First-principles data

[rev-vdW-DF2] LaIrP [I41md, no. 109], -2.25% isotropic strain within the (110) plane (remark: without LO-TO splitting): highest zone-center phonon frequency = 348 cm-1
[r2SCAN] Pb5C4Ge [P3m1, no. 156], P = 1 GPa: change in volume = -1.296 %
[PBEsol] PdSn [Pnma], +1% biaxial strain in the (010) plane, other dimensions held: density of states within about 0.2 eV of the Fermi level = 0.245 states/eV per atom, energy relative to the unstrained cell = 2.810 meV/atom, mean in-plane stress, positive in tension = 2.272 GPa
[r2SCAN] ordered CdS0.5Se0.5 [R-3m, no. 166]: bulk modulus = 76 GPa
[EAM (force field)] MoSi2-type Au2Al: volume = 17.4 Å³/atom
[Stillinger-Weber (force field)] CdZnSSe [P3m1, no. 156], -3.6% strain applied along the [0001] axis: volume = 23.4 Å³/atom
[r2SCAN] Y2SnSiO7 [Cm, no. 8] (remark: doubtful): hole mass (harmonic mean over directions) = 3.881 m_e
[PBEsol] TiTaNbRu3 [Pmm2], -0.75% biaxial strain in the (001) plane: longest distance from Ta to its first shell of neighbours = 3.296 Å, strain normal to the (001) plane = 0.999 %
[PBE] In3P2As [Imm2, no. 44]: volume = 27.7 Å³/atom
[PBEsol] CrFe4 [C2/m]: formation energy = 0.03 eV/atom
[PBE+D3(BJ)] WNb3S7Se [P3m1, no. 156], P = 3 GPa (remark: doubtful): density of states within about 0.4 eV of the Fermi level = 0.532 states/eV per atom
[PBE+D3(BJ)] SnO [Pmn21, no. 31], -1% strain applied along the [001] axis: calculated smallest direct gap = 1.910 eV; vs measured: unstrained SnO (P4/nmm): smallest direct gap 2.27 eV
[revPBE] Zn2SSe [Pmn21]: volume = 23.1 Å³/atom
[r2SCAN] GaAlO3 [R3c], -0.5% biaxial strain in the (0001) plane: calculated smallest direct gap = 5.152 eV; vs measured: GaAlO3 (alloy, R-3c): band gap 6.45 eV (film, XPS energy-loss onset)
[PBEsol] ordered Ga0.75In0.25N [Pmmm, no. 47] (remark: doubtful): density of states within about 0.2 eV of the Fermi level = 0.030 states/eV per atom
[GLLB-SC] Ba2SrTi3O9 [Cmmm], at 5 GPa: mean electron effective mass = 0.74 m_e
[rev-vdW-DF2] InB5P6 [Amm2, no. 38]: volume = 17.4 Å³/atom
[PBEsol] In4S5Se [C2] (remark: doubtful: it includes the strain energy of another functional's geometry): formation energy = -0.55 eV/atom
[PBE] TiTaN2 [I41/amd, no. 141]: volume = 10.2 Å³/atom
[PBEsol] CrHfCN [Pm, no. 6], at the lattice parameters of CrTiCN: density of states within about 0.4 eV of the Fermi level = 0.353 states/eV per atom, largest spin moment on one atom = 1.521 μB
[PBE] Bi2RuAlO6 [P4/mmm, no. 123], P = 8 GPa: net magnetic moment = 0.10 μB/atom
[LDA (VWN)] WAl3N4 [P-6m2, no. 187]: calculated band gap = 0.00 eV
[HSE06@PBE] SnSiO4 [Cmmm], +6.75% shear strain between [100] and [010]: calculated band gap = 4.09 eV
[PBE+SOC] GeSSe, sheet, on the lattice of SnSSe: calculated band gap = 0.34 eV
[PBEsol] La2TiScO6 [P4/mmm, no. 123]: density = 6.196 g/cm³, mean distance to the nearest neighbour = 2.132 Å, lattice constant a = 3.969 Å, lattice constant c = 7.937 Å, mean distance from the Sc site to its 6 nearest neighbours = 2.003 Å
[PBEsol] InGaAl2O6 [R3, no. 146]: formation energy = -2.39 eV/atom
[r2SCAN] Al3Se2S, nanosheet: ionization energy = 6.20 eV
[PBE+U] Sr2MnF6 [Cmce, no. 64]: largest spin moment on one atom = 4.650 μB
[LDA] RePt9 [P-6m2, no. 187]: lattice constant a = 2.728 Å, lattice constant c = 22.81 Å, density = 21.93 g/cm³, mean distance to the nearest neighbour = 2.705 Å, shortest distance from Pt to its first shell of neighbours = 2.650 Å, longest distance from Pt to its first shell of neighbours = 2.812 Å
[PBEsol] YSc2InN4 [Cccm, no. 66]: density = 5.888 g/cm³, mean distance to the nearest neighbour = 2.253 Å, lattice constant a = 6.515 Å, lattice constant b = 9.223 Å, lattice constant c = 6.564 Å
[PBE] CdZnTe2 [P-4m2]: mean electron effective mass = 0.06 m_e
[r2SCAN+D3(BJ)] LaYAl2O6 [R32, no. 155] (remark: doubtful): hole mass (harmonic mean over directions) = 1.038 m_e